Cr₁₂Ba₁₇NaS₃₆(010) surface (space group C2) by r2SCAN -> surface energy 0.6 J/m2
In₉Ag₁₇ (space group Cm), boron interstitial defect (Bᵢ) by r2SCAN -> B binding energy (one added atom) -2.59 eV, effective volume of one added boron atom 16.6 Å³, M_tot(host cell + one B atom) − M_tot(host cell) 0.00 μ_B
AgIn2SbTe2 (space group I-4m2) by derived from HSE06, and from the study of doping limits (r2SCAN+rVV10, against HSE06's band edges) -> width of the Fermi-level window between the doping limits 0.52 eV
Ga₂BaGeS₆ (space group P1) by HSE06 -> calculated energy band gap 3.9 eV [experimental value: Ga2BaGeS6 (R3): band gap = 3.37 eV]
Sc4Sb3Te (space group Cmmm) by r2SCAN+rVV10 (remark: 100% if the elements aren't told apart) -> area fraction of the dominant facet family in the Wulff shape 68 %
AlSc₃B₄(001) surface (space group Pmmm) by r2SCAN -> surface energy 1.6 J/m2
Ga5P3Te3 (space group Pc), (010) surface by RPBE (remark: relaxed again to a volume 8% larger than its try's) -> RPBE ΔE_ads(*H) 0.21 eV
Sn₃Au₂(101̄0) surface (space group P6₃/mmc) by RPBE -> RPBE ΔE_ads(*H) 0.37 eV